{"formula": "Mo2NbTi", "sg": "Imm2", "xc": "r2SCAN+rVV10", "DOS within ~0.2 eV of EF [states/eV per atom]": 0.800, "Fermi velocity averaged over the Fermi surface [10⁵ m/s]": 4.490}
{"formula": "NbTiSi4", "sg": "F222", "case": "Zr-for-Nb substitution, substituted fraction x = 1/6", "xc": "PET-OMat-S (machine-learned potential)", "energy of substitution [eV]": 0.31}
{"formula": "tantalum diselenide (TaSe2)", "sg": "P6_3/mmc", "case": "2D sheet, number of layers: 1", "xc": "PBE+D3(BJ)", "WF [eV]": 5.36, "experiment": "TaSe2 (P63/mmc): work function = 5.5 eV (film, 4 layers, in-situ ultraviolet photoemission)"}
{"formula": "ordered In0.8Ga0.2Sb0.6As0.4", "sg": "Cm", "xc": "DFT-LDA", "volume per atom [Å³/atom]": 30.0}